First-principles data

r2SCAN+rVV10 run on Ca6CBi2O in Fm-3m finished: volume = 23.6 Å³/atom
r2SCAN+rVV10 run on KLiS in P4/nmm finished: volume = 21.1 Å³/atom
r2SCAN+rVV10 run on CaTlP in P63/mmc finished: volume = 24.0 Å³/atom
r²SCAN run on BaZrGe3O9 in P-6c2 finished: volume = 15.7 Å³/atom
r2SCAN+rVV10 run on ZrBrCl in P-6m2 finished: volume = 23.2 Å³/atom
r2SCAN+rVV10 run on TaAs2 in C2/m finished: volume = 17.9 Å³/atom
r²SCAN run on NaAlSeS in Pna21 finished: volume = 24.8 Å³/atom
r²SCAN run on ZrZn2Al in P4/mmm finished: volume = 16.5 Å³/atom
r²SCAN run on Li3Ca4RhN4 in Cmmm finished: volume = 15.7 Å³/atom
r²SCAN run on hexagonal MnCoGe in P63/mmc finished: volume = 12.7 Å³/atom
GGA-PBEsol run on LiScPdPt in F-43m finished: volume = 15.2 Å³/atom
HSE06 run on Ba2TaO3N in Immm finished: volume = 16.1 Å³/atom
GGA-PBEsol run on monoclinic NiP2 in C2/c finished: volume = 14.2 Å³/atom [measured: volume 14.50 Å³/atom (diffraction)]
HSE06 run on BaGaSiH in P3m1 finished: volume = 20.7 Å³/atom [measured: volume 21.11 Å³/atom (diffraction)]
LAK run on BeSiAsP in Pmm2 finished: volume = 18.1 Å³/atom
r²SCAN run on Fe2BeSi in P4/mmm finished: volume = 9.9 Å³/atom